Simulation summary

At the DFT-PBEsol level, hexagonal intermetallic CaSc<sub>2</sub>Zn<sub>6</sub> [#191] shows a volume of 18 Å³ per atom.

Experimentally, Sb2O3 (Fd-3m) has a volume of 17.34 Å³/atom (diffraction). According to DFT-r2SCAN, rhombohedral Sb<sub>2</sub>O<sub>3</sub> [#167] has a volume of 16 Å³ per atom.

At the DFT-PBEsol level, Ge6SSeTe4 [Cm] shows a volume of 28 Å³ per atom.

At the HSE06+D3 level, fcc Ar [#225] (remark: doubtful: two programs disagree under rVV10) shows a volume of 43 Å³ per atom.

According to SCAN, orthorhombic K<sub>2</sub>PdH<sub>3</sub>Cl [#38] has a volume of 19 Å³ per atom.

At the DFT-r2SCAN level, orthorhombic GaB<sub>3</sub>N<sub>3</sub>P [#38] shows a volume of 13 Å³ per atom.

At the DFT-r2SCAN level, Cd2OSe [I-42d] (at 4 GPa) shows a volume of 21 Å³ per atom.

According to DFT-PBEsol, rhombohedral magnesium cadmium zinc telluride MgCd<sub>2</sub>Zn<sub>4</sub>Te<sub>7</sub> [#160] has a volume of 30 Å³ per atom.